Simulation summary

With DFT-r2SCAN, we obtain for Mg$_{16}$Ti$_3$Si$_5$O$_{32}$ in No. 6 an electronic contribution to the dielectric constant from r2SCAN of 2.96.
Calculations on PbSn$_3$O$_8$ in No. 31 with DFT-r2SCAN yield an electronic contribution to the dielectric constant from r2SCAN of 4.73.
With DFT-r2SCAN, we obtain for K3Ta3O6(BO3)2 in P-62m an electronic contribution to the dielectric constant from r2SCAN of 3.87.
With DFT-r2SCAN, we obtain for K$_2$HfO$_3$ in No. 12 an electronic contribution to the dielectric constant from r2SCAN of 3.30.
Calculations on Cs$_4$RbBr$_5$ in No. 166 with DFT-r2SCAN yield an electronic contribution to the dielectric constant from r2SCAN of 2.93.
With DFT-r2SCAN, we obtain for Ba2LuNbO6 in I4/m an electronic contribution to the dielectric constant from r2SCAN of 4.54.
Calculations on NaAg$_2$PO$_4$ in No. 121 with DFT-r2SCAN yield an electronic contribution to the dielectric constant from r2SCAN of 3.30.
Calculations on Ba$_3$SiO$_3$ in No. 121 with DFT-r2SCAN yield an electronic contribution to the dielectric constant from r2SCAN of 7.72.
With DFT-r2SCAN, we obtain for Rb$_2$Sr(SeO$_4$)$_2$ in No. 166 an electronic contribution to the dielectric constant from r2SCAN of 2.67.
With DFT-r2SCAN, we obtain for ScHS in P63/mmc an electronic contribution to the dielectric constant from r2SCAN of 9.55.
With DFT-r2SCAN, we obtain for TeS2 in C2 an electronic contribution to the dielectric constant from r2SCAN of 8.96.
With DFT-r2SCAN, we obtain for Cs$_2$PbTa$_2$O$_7$ in No. 42 an electronic contribution to the dielectric constant from r2SCAN of 4.33.
With DFT-r2SCAN, we obtain for Cs$_2$SiSe$_4$ in No. 12 an electronic contribution to the dielectric constant from r2SCAN of 4.07.
As measured, AlPO4 (P3221) has an electronic permittivity of 2.35 (along c, optical value quoted from Weber's handbook). With DFT-r2SCAN, we obtain for high-cristobalite AlPO$_4$ an electronic contribution to the dielectric constant from r2SCAN of 1.95.
Calculations on KBiF4 in P2_1 with DFT-r2SCAN yield an electronic contribution to the dielectric constant from r2SCAN of 2.66.
Calculations on BaMgSiO$_4$ in No. 173 with DFT-r2SCAN yield an electronic contribution to the dielectric constant from r2SCAN of 2.79.
With DFT-r2SCAN, we obtain for Bi2O3 in P-421c an electronic contribution to the dielectric constant from r2SCAN of 5.72.
Calculations on PbICl in No. 62 with DFT-r2SCAN yield an electronic contribution to the dielectric constant from r2SCAN of 6.65.
Calculations on Zn$_2$P$_2$S$_6$ in No. 12 with DFT-r2SCAN yield an electronic contribution to the dielectric constant from r2SCAN of 6.05.
With DFT-r2SCAN, we obtain for HgInGaTe$_4$ in No. 82 an electronic contribution to the dielectric constant from r2SCAN of 10.02.
Calculations on Lu2SbO3Br3 in C2/m with DFT-r2SCAN yield an electronic contribution to the dielectric constant from r2SCAN of 4.69.
With DFT-r2SCAN, we obtain for SnP$_2$Se$_6$ in No. 5 an electronic contribution to the dielectric constant from r2SCAN of 7.85.
With DFT-r2SCAN, we obtain for CsLuZn$_3$Se$_5$ in No. 160 an electronic contribution to the dielectric constant from r2SCAN of 5.91.
With DFT-r2SCAN, we obtain for Ca$_2$BrCl$_3$ in No. 24 an electronic contribution to the dielectric constant from r2SCAN of 3.05.